Simulation summary

CsBa<sub>2</sub>Sr(CN<sub>2</sub>)(N<sub>3</sub>)F<sub>4</sub>(001) surface in Cmme
functional: r²SCAN+rVV10
semilocal ionisation energy: 1.87 eV
semilocal electron affinity: -1.25 eV

GeSi<sub>5</sub>C<sub>6</sub>(21-30) surface in P31m
functional: r²SCAN+rVV10
surface energy: 2.90 J/m²

Mg<sub>2</sub>Hf<sub>3</sub> in P-3m1
functional: DFT (PBEsol)
density: 8.86 g/cm³
states at Fermi level: 0.97 per eV per atom

NaPt8 in P-3m1
functional: DFT (PBEsol)
bulk modulus: 241 GPa

YNi<sub>2</sub> in P6/mmm
functional: r2SCAN meta-GGA
density: 6.69 g/cm³
energy above competing phases: 28 meV/atom
cohesive energy: 4.82 eV/atom
states at Fermi level: 0.35 per eV per atom

Tl<sub>4</sub>Sn<sub>3</sub>O<sub>12</sub> in P-1
functional: r2SCAN meta-GGA
density: 9.15 g/cm³
energy above competing phases: 51 meV/atom
cohesive energy: 3.99 eV/atom

Sr<sub>3</sub>VO<sub>5</sub> in P42<sub>1</sub>2
functional: r2SCAN meta-GGA
density: 4.71 g/cm³
energy above competing phases: 36 meV/atom
cohesive energy: 5.69 eV/atom

BiB3O6 in Pca21
functional: r2SCAN meta-GGA
shear modulus: 115 GPa
Young's modulus: 274 GPa

Zr3W2Si3C in P63/mcm, (10-10) surface
functional: r2SCAN meta-GGA
work function: 4.76 eV

Ba<sub>2</sub>Gd<sub>5</sub>Sb<sub>3</sub>Te<sub>4</sub> in R-3m
functional: r2SCAN meta-GGA
bulk modulus: 51 GPa

MgRu<sub>3</sub>Os<sub>3</sub>Al<sub>2</sub>Si<sub>7</sub> in P-1
functional: r²SCAN+rVV10
volume: 14.0 Å³ per atom

Zr4Pt13Au3 in P-3m1
functional: DFT (PBEsol)
bulk modulus: 237 GPa

Mg<sub>4</sub>As<sub>2</sub>Te in I-4m2
functional: HSE06+D3
net moment: 0.00 μB per atom

beta-bismuth oxide
functional: r2SCAN meta-GGA
volume: 17.4 Å³ per atom
lab value: volume 16.91 Å³/atom (diffraction)

Ag<sub>3</sub>CuRh<sub>2</sub>O<sub>6</sub> in C2/m
functional: r2SCAN meta-GGA
elongation of the equilibrium shape: 1.26
flatness of the equilibrium shape: 1.01
mean surface energy of the equilibrium shape: 1.12 J/m²
formation energy of a 5 nm particle: -0.552 eV per atom
sphericity of the equilibrium shape: 0.89

Cd<sub>4</sub>SeS<sub>3</sub> in R-3m
functional: r2SCAN meta-GGA
net moment: 0.00 μB per atom

neodymium ditelluride (NdTe<sub>2</sub>) in P4/nmm
functional: r²SCAN+rVV10
elongation of the equilibrium shape: 1.04
flatness of the equilibrium shape: 1
mean surface energy of the equilibrium shape: 0.53 J/m²
formation energy of a 5 nm particle: -1.357 eV per atom
share of the equilibrium shape on {001}: 19 %

Tl<sub>2</sub>LaCl<sub>5</sub> in Pnma
functional: DD-r²SCANH with spin-orbit coupling
calculated band gap: 5.00 eV

Zr<sub>3</sub>Co<sub>2</sub>CuSn<sub>3</sub> in Imm2
functional: r2SCAN meta-GGA
density: 7.72 g/cm³
energy above competing phases: -25 meV/atom
cohesive energy: 4.96 eV/atom
states at Fermi level: 0.68 per eV per atom

Sr<sub>2</sub>ZrTiN<sub>4</sub> in P4/nmm
functional: r2SCAN meta-GGA
density: 4.89 g/cm³
energy above competing phases: 7 meV/atom
cohesive energy: 5.72 eV/atom

indium arsenate (InAsO<sub>4</sub>) in I-4, V<sub>O</sub><sup>0</sup> defect, O-rich growth conditions
functional: HSE06 hybrid DFT
defect formation energy: 2.32 eV

MgSc<sub>8</sub>(SH)<sub>6</sub>S<sub>10</sub>(001) surface in C2
functional: r2SCAN meta-GGA
surface energy: 0.38 J/m²

CuGaGe<sub>2</sub>N<sub>4</sub> in I-4
functional: r2SCAN meta-GGA
binding energy of a hydrogen-like donor: 19.0 meV
orbital radius of a hydrogen-like donor: 33.5 Å
static permittivity that screens a point charge: 11.3

V<sub>2</sub>Re(01-11) surface in P-3m1
functional: r2SCAN meta-GGA
work function: 4.06 eV